DFT results

α-Si3N4 (P31c) / HSE06@PBE / theoretical max. energy gap near EF 6.090 eV / theoretical E_gap (HOMO-LUMO) 6.090 eV [observed: optical gap 5.6 eV (powder, diffuse reflectance edge)]
cubic LaB6 (Pm-3m) / r2SCAN meta-GGA / average DOS within approximately ±0.4 eV of the Fermi level 0.127 states/eV per atom
tetragonal ordered InP0.5As0.5(110) surface (I-42d), slab thickness = 4.3 Å / PET-OMat-S (machine-learned potential) / γ_surf 0.42 J m-2
cubic HfW(110) surface (Pm-3m), slab thickness = 11.6 Å / GGA-PBE (remark: doubtful: it includes the strain energy of another functional's geometry) / γ_surf 2.14 J m-2
monoclinic ordered In0.75Al0.25As(010) surface (Cm), slab thickness = 6.3 Å / revTPSS / theoretical bandgap 0.33 eV
trigonal SnPt2Se6 (P-3m1), neutral interstitial oxygen atom, vs. pure elements, 36 atoms/cell / rev-vdW-DF2 / formation enthalpy -0.55 eV
orthorhombic ordered Zr0.5Ti0.5Si(100) surface (Pmn21), slab thickness = 3.7 Å / DFT-LDA (remark: doubtful: it includes the strain energy of another functional's geometry) / γ_surf 2.26 J m-2
orthorhombic PtSi(001) surface, slab thickness = 8.9 Å / GGA-PBEsol / average nearest-neighbor distance 2.399 Å / film thickness t from the outermost nuclear positions 7.852 Å / minimum atomic pair distance r_min 2.373 Å
monoclinic In3Ga3P2As4 (P2), silicon substituting for phosphorus, site fraction 1/4 / GGA-PBE / substitution energy E_sub 1.49 eV
Sc3Pb (I4/mmm), (100) surface, 6.5 Å film / r2SCAN meta-GGA / theoretical bandgap 0.00 eV
In5PAs4 (I-4), (100) surface, 14.3 Å film / GGA-PBEsol / γ_surf 0.79 J m-2
tetragonal ordered Ba0.5Ca0.5Hf0.5Ti0.5O3 (I-4) / MACE-MPA-0 (machine-learned potential) / ΔH_mix relative to BaCaTi2O6 (I-42m) and BaCaHf2O6 (I-42m) 6.046 meV/atom
Mg3STe2 (P-3m1), (11-20) surface, 10.0 Å film / HSE06 hybrid DFT / theoretical Eg^dir 1.198 eV
OsS2 (Pnnm), (100) surface, 13.5 Å film / GGA-PBEsol / E_vac − EF 4.95 eV
tetragonal VNbO4(110) surface (I41md), slab thickness = 7.0 Å / WC / average DOS within approximately ±0.2 eV of the Fermi level 0.456 states/eV per atom / near-EF spin polarization 98.89 % / maximum spin magnetic moment on a single atom 1.749 μ_B
tetragonal ordered Ti0.5Zr0.5N (P4/mmm), neutral missing nitrogen atom (next to 2 Ti and 4 Zr), 32-atom supercell / r2SCAN meta-GGA / average outward displacement of the defect's nearest neighbors 0.037 Å / largest host-atom relaxation distance 0.091 Å